Formula  Space group  Case  Theory  Remark  Theoretical band gap [eV]  measured
Mg4ZnO5  R3m, No. 160  -  vdW-DF-cx  -  2.2  -
AuCuZn  P3m1, No. 156  -  HSE06 hybrid DFT  -  0.0  -
CdMg3S3Se  Pmm2, No. 25  -  HLE17  -  3.4  -
Ga2S2Se  Cc, No. 9  -3% equibiaxial strain in (001)  HSE06 hybrid DFT  -  2.8  -
HfMoSn2S8  C2/m, No. 12  external pressure of 1 GPa  r2SCAN+SOC  -  0.0  -
Ag2Al2SSe3  C2, No. 5  [100] axis strained by +3.6%, remaining dimensions unchanged  HSE06 hybrid DFT  -  2.3  -
MoRu2RhAl2  P4mm, No. 99  -  r2SCAN meta-GGA  -  0.0  -
NbV3Au4  I4/mmm  -  HSE06 hybrid DFT  -  0.0  -
Ti2TaAl5  Pmmm, No. 47  -  MS-B86bl  -  0.0  -
rutile WO2  P42/mnm  +1% biaxial strain in the (100) plane, other dimensions held  WC  -  0.0  -
B4PAsSb2  Pmm2  -  B1WC  -  1.1  -
LiRhS2  P-3m1  -  r2SCAN meta-GGA  -  1.1  -
TaW3Nb2  Cmm2, No. 35  -  PBEsol+DMFT  -  0.0  -
platinum digermanide  Pnnm, No. 58  +1% equibiaxial strain in (001)  r2SCAN+SOC  -  0.0  unstrained PtGe2 (Pnnm): band gap = 0 eV (metallic, no gap)
K2SnGeBr6  R3  -  r2SCAN meta-GGA  doubtful: this method may have relaxed the cell to another structure than the given one  2.6  -
Bi2STeCl2  P3m1  +2% uniaxial strain along [0001]  HSE06+D3  -  1.6  -
Rb2MgI3Cl  Immm, No. 71  -  DD-r2SCANH  -  5.8  -
BaCaMg2In2  P-3m1  -  HSE06 hybrid DFT  -  0.0  -
Cd3Se2Te  C222  -  LC-ωPBE  -  5.7  -
SrMg5Sb4  P-3m1, No. 164  -  r2SCAN0  -  1.7  -
CaPdPtGa2  I-4m2, No. 119  lattice fixed to that of CaPdCuGa2  HSE06 hybrid DFT  -  0.0  -
K2SBr6  Fm-3m, No. 225  lattice fixed to that of K2SCl6  WC  -  0.7  -
Ta2RuAl3  P63/mmc  -  HSE12s+SOC  -  0.0  -
TlPbTeI  R3m  -  DSH  -  1.6  -
Sc2ZnAl3  R-3m, No. 166  -  HISS  -  0.0  -
nickel diphosphide  Pnnm, No. 58  lattice fixed to that of NiAs2  PBEsol+DMFT  -  0.0  unstrained NiP2 (C2/c): optical gap = 0.73 eV (298 K)
Ta2V2CN  Imm2, No. 44  -  r2SCAN meta-GGA  -  0.0  -
Rb2CsTcO4  I-4, No. 82  -  DFT-LDA  -  0.8  -
Tl3In2Cl2Br3  Cm, No. 8  -2.4% equibiaxial strain in (001)  HSE06 hybrid DFT  -  2.3  -
TiWB  Cmcm, No. 63  -  HSE06 hybrid DFT  -  0.0  -
2H-tungsten ditelluride  -  +2.4% (0001) biaxial strain, out-of-plane dimension fixed  CAM-B3LYP  -  3.2  WTe2 (6-layer polytype, Pmn21): band gap = 0.03 eV (film, doped, 2 layers, 10 K, ARPES)
In2PbBr2I2  C2/m  -  HSE06 hybrid DFT  -  2.3  -